AgTcH2F8 (P-1)
functional: r2SCAN+rVV10
mean atomic volume: 12.3 Å³ per atom

VCrMn$_{2}$ (No. 225)
functional: r²SCAN
calculated insulating-spin bandgap: 0.34 eV

RbMgInCl6 (P312)
functional: r2SCAN+rVV10
formation enthalpy: -1.93 eV per atom

Nb$_{2}$Cr$_{3}$Si (No. 194)
functional: r²SCAN
occupation n_4d per Nb atom: 4.2
band center ε_4d − E$_{F}$ of occupied Nb states: -2.31 eV
occupation n_3d per Cr atom: 5.2
band center ε_3d − E$_{F}$ of occupied Cr states: -2.07 eV
occupation n_3p per Si atom: 2.9
band center ε_3p − E$_{F}$ of occupied Si states: -3.99 eV

C$_{7}$H$_{12}$ClNO$_{3}$S (No. 2)
functional: r2SCAN+rVV10
EFG tensor eigenvalue V$_{zz}$ for N: 3.44 ×10²¹ V/m²
η$_{Q}$(N): 0.36
magnitude of the N quadrupole coupling constant: 1.70 MHz
position of the highest-frequency peak in the nitrogen NQR spectrum: 1.43 MHz
EFG tensor eigenvalue V$_{zz}$ for S: 16.5 ×10²¹ V/m²
η$_{Q}$(S): 0.52

Hf$_{3}$Rh$_{2}$CuAl$_{3}$ (No. 189)
functional: r²SCAN
occupation n_5d per Hf atom: 3.0
band center ε_5d − E$_{F}$ of occupied Hf states: -2.74 eV
occupation n_4d per Rh atom: 8.3
band center ε_4d − E$_{F}$ of occupied Rh states: -3.20 eV
occupation n_3d per Cu atom: 9.7
band center ε_3d − E$_{F}$ of occupied Cu states: -4.15 eV

KPbCoCl$_{5}$ (No. 15)
functional: r2SCAN+U+rVV10
EFG tensor eigenvalue V$_{zz}$ for Co: 1.63 ×10²¹ V/m²
η$_{Q}$(Co): 0.65
magnitude of the Co quadrupole coupling constant: 16.6 MHz
position of the highest-frequency peak in the cobalt NQR spectrum: 3.40 MHz

C$_{6}$H$_{6}$N$_{4}$O (No. 14)
functional: r2SCAN+rVV10
formation enthalpy: -0.08 eV per atom

U$_{4}$RuPt (No. 1)
functional: r²SCAN
DOS at the Fermi level: 1.44 per eV per atom

ZrTi$_{2}$Ni$_{3}$PdAs$_{4}$ (No. 6)
functional: r²SCAN
Zr 4d contribution to N(E$_{F}$) in states per eV per Zr atom: 0.25
Ti 3d contribution to N(E$_{F}$) in states per eV per Ti atom: 0.43
Ni 3d contribution to N(E$_{F}$) in states per eV per Ni atom: 0.18
Pd 4d contribution to N(E$_{F}$) in states per eV per Pd atom: 0.080
As 4s contribution to N(E$_{F}$) in states per eV per As atom: 0.005
As 4p contribution to N(E$_{F}$) in states per eV per As atom: 0.063

Tl$_{2}$CdGeTe$_{4}$ (No. 121)
functional: r2SCAN+rVV10
bulk modulus K: 27 GPa

CrNbO$_{4}$ (No. 12)
functional: HSE06
calculated minimum direct energy gap: 4.33 eV
observed: CrNbO4 (alloy, P42/mnm): band gap 2.39 eV (UV-vis diffuse reflectance)

Cu$_{3}$Ni$_{4}$ZrO$_{12}$ (No. 204)
functional: r2SCAN+U
magnitude of the Ni quadrupole coupling constant: 4.27 MHz
position of the highest-frequency peak in the nickel NQR spectrum: 2.13 MHz
EFG tensor eigenvalue V$_{zz}$ for Zr: 0.00 ×10²¹ V/m²
EFG tensor eigenvalue V$_{zz}$ for O: -9.80 ×10²¹ V/m²
η$_{Q}$(O): 0.15
magnitude of the O quadrupole coupling constant: 6.07 MHz

LiBa2AsO (P21/m)
functional: r2SCAN+rVV10
ΔE(VB1–VB2): 0.07 eV

Nb$_{3}$ZnC$_{2}$ (No. 194)
functional: r²SCAN
remark: metallic, and in good metals electrons carry most of the heat
Pugh's ratio B/G: 1.56
compressional wave velocity: 6.91 km s⁻¹
transverse sound velocity: 4.06 km s⁻¹
mean sound velocity v$_{m}$: 4.50 km s⁻¹
θ$_{D}$: 563 K
minimal lattice thermal conductivity (k$_{min}$): 1.5 W/mK

Li$_{5}$Cu$_{3}$O$_{6}$ (No. 1)
functional: r²SCAN
magnetization M: 0.00 μB/atom